B3PW91 gives wurtzite InP (P63mc) (strained +4.5% in shear between [11-20] and [1-100]) a calculated smallest direct gap of 1.343 eV. Measurements on InP (P63mc) find a band gap of 1.42 eV (nanostructure, 300 K, photoluminescence).
PBE predicts that Pb2SnHf3O9 (P4/mmm) (remark: doubtful: it includes the strain energy of another functional's geometry) has an energy of formation of -2.60 eV per atom.
PBEsol predicts that CsSr2AsCl2 (P-6m2) (strained +0.75% in shear between [0001] and [1-100]) has an energy relative to the unstrained cell of 0.068 meV/atom and a shear stress of 0.086 GPa.
PBE0@PBE gives Ta3NbO10 (Pm) ((001) in-plane biaxial strain of -3.6%, no out-of-plane cell relaxation) a calculated band gap of 4.73 eV.
SevenNet-l3i5 (machine-learned potential) predicts that IrCoNi2Si8 (P2/m) (remark: without LO-TO splitting) has a top optical phonon of 369 cm⁻¹.
PBE gives Zr7Nb2 (P-6m2) a density of states within about 0.2 eV of the Fermi level of 1.200 states/eV per atom.
PET-MAD-S 1.6 (machine-learned potential) gives GaScO3 (R3) a bulk modulus of 170 GPa.
PET-OMat-S (machine-learned potential) gives SiC7 (P-43m) ((001) in-plane biaxial strain of +2.4%, no out-of-plane cell relaxation) a lowest optical phonon at the zone centre (negative if imaginary) of 522.7 cm⁻¹.